DFT-PBEsol run on Ca₂LaO₆Sb [P2₁/c, monoclinic] finished: E_form = -2.74 eV atom⁻¹
WC run on Co-Pt-Ni compound CoPtNi [P3m1, trigonal], ε_biax = +3% in the (112̄0) plane finished: net spin moment = 0.93 μB per atom
SevenNet-l3i5 (machine-learned potential) run on chalcopyrite copper aluminum diselenide [I4̄2d, tetragonal], +1% [001] uniaxial strain finished: volume = 22.2 Å³/atom; vs expt.: unstrained CuAlSe2 (I-42d): volume 21.54 Å³/atom (diffraction)
DFT (LDA) run on C₆H₁₂N₂O₈ [P1̄, triclinic] finished: calculated lowest direct bandgap = 3.585 eV
DFT-HSE06 run on HfO2 [Pmn21], +2.25% shear strain between [100] and [010] finished: CBM effective mass = 1.04 m₀
DFT (LDA) run on NbAl5 [R32] finished: calculated band gap = 0.00 eV
DFT-PBEsol run on Re-Pt compound RePt₂ [I4₁/amd, tetragonal] finished: ρ_calc = 21.50 g/cm^3, avg. NN distance r_NN = 2.653 Å, lattice constant a = 3.909 Å, unit cell dimension c = 23.31 Å, average distance from the Re site to its 12 nearest neighbors = 2.742 Å
DFT-HSE06 run on lanthanum zirconate [C2/m, monoclinic], ε_biax = +1.5% in the (001) plane finished: calculated lowest direct bandgap = 5.706 eV, elastic strain energy = 3.736 meV per atom, average in-plane stress (σ_xx + σ_yy)/2 (tensile > 0) = 2.289 GPa